DFT results

[HSE06] In4AlN4As (Imm2): N(E) within ~0.2 eV of E_F = 0.077 states/eV per atom
[WC] TiVGe (I4/mmm): N(E) within ~0.2 eV of E_F = 0.584 states/eV per atom
[PBEsol+SOC] monoclinic CaFeO2 (C2/m): theoretical band gap = 0.00 eV
[PBEsol] monoclinic Na2HOCl (P21/m): static dielectric constant κ = 7.2
[PET-OMAD-S (machine-learned potential)] trigonal CsTiO6Cl (P312): cell volume per atom = 15.2 A^3/atom
[HISS] orthorhombic Rb2Pd3Se4 (Fmmm): theoretical band gap = 2.00 eV
[PBEsol] LaSc2In2N5 (Imm2) (remark: without LO-TO splitting): maximum zone-center phonon frequency (no LO-TO splitting) = 580 cm⁻¹
[rVV10] triclinic gold tribromide (AuBr3) (P-1): cell volume per atom = 30.5 A^3/atom [measured: AuBr3 (P21/c): volume 30.66 Å³/atom (diffraction)]
[HSE06+D3(BJ)] Sn3S4Se2 (C2/m), -4.5% uniaxial strain along [010]: frequency of the lowest Γ-point optical mode (negative values denote imaginary frequencies) = 50.86 cm⁻¹
[PBEsol] monoclinic PbCdSn2S4 (C2/m): cell volume per atom = 23.4 A^3/atom
[DD-r2SCANH] monoclinic Na2ScSbS4 (P2/m), using the Na2ScSbSe4 cell parameters: theoretical band gap = 2.40 eV
[vdW-DF-cx] Ti2Mo2N3 (I4/mmm): theoretical band gap = 0.00 eV